compound  symmetry  system  functional  remark  result  expt.
CoCl2 (cobalt chloride)  C2/m  -  HSE06 hybrid DFT  not the ground state  largest on-site spin moment 2.670 μB  CoCl2 (rhombohedral, R-3m): ordered moment = 3.1 μB (for Co, neutron diffraction)
ZrTi5N6  C2/m  -  GFN1-xTB (tight binding)  -  minimum optical phonon frequency ω_min at the Γ point (imaginary modes negative) 122.8 cm-1  -
ordered In0.5Al0.5P0.5Sb0.5  Pmm2  -  r2SCAN meta-GGA  -  ΔHf -0.33 eV/atom  -
HfSn3Se8  I-42m  +0.75% biaxial strain in the (001) plane  DFT (PBEsol)  -  cell volume per atom 25.1 Å3/atom  -
ordered AgTa0.5Nb0.5O3  P4/m  -  HSE06@PBE  -  calculated smallest direct gap 3.298 eV  -
InAl3O6  Cm  on the lattice of InGa3O6  RPBE  -  hole effective mass mh* harmonically averaged over directions 5.835 m₀  -
Sb2Se3  Pnma  +1% biaxial strain in the (100) plane  PBE+D3(BJ)  doubtful  effective mass of electrons 0.49 m₀  unstrained Sb2Se3 (Pnma): electron mass = 2.2 m_e
ZrS2  P-3m1  -  PBE+D3(BJ)  -  bulk modulus B 39 GPa  bulk modulus = 32.7 GPa (powder, synchrotron XRD without pressure medium)
ZrSiO4 (zirconium silicate)  P-3m1  -  MACE-MPA-0 (machine-learned potential)  -  cell volume per atom 23.2 Å3/atom  ZrSiO4 (I41/amd): volume = 10.88 Å³/atom (diffraction)
ordered In0.5Ga0.5S  P63mc  -  DFT-LDA  -  hole effective mass mh* harmonically averaged over directions 0.292 m₀  -
Na7Ni5AgO10  Cm  -  PBE+U  -  lattice constant a 8.367 Å; lattice parameter b 14.00 Å; c-axis lattice parameter 5.742 Å; interaxial angle β in the conventional cell 111.8 °  -
Na2H2AsCl  Pm  -  DFT (PBE)  -  mass density 2.132 g/cm3; mean distance to the closest neighbouring atom 2.156 Å; lattice constant a 4.075 Å; lattice parameter b 3.766 Å; c-axis lattice parameter 8.041 Å; interaxial angle β in the conventional cell 91.52 °  -